[RPBE] bismuth orthogermanate [I-43d, No. 220]: lattice parameter a = 10.908 Å [experimental value: a = 10.52 Å]
[RPBE] dithallium oxide [R-3m, No. 166] (remark: it relaxed far from the starting structure): lattice parameter a = 3.716 Å, unit cell dimension c = 53.372 Å [experimental value: a = 3.516, c = 37.84 Å (anti-CdI2 polytype, rhombohedral)]
[HSEsol] L12 TiRh3: lattice parameter a = 3.773 Å [experimental value: a = 3.845 Å (AuCu3 type)]
[r2SCAN+D3] cubic rubidium hexabromostannate(IV): lattice parameter a = 10.628 Å [experimental value: a = 10.678 Å (powder X-ray diffraction)]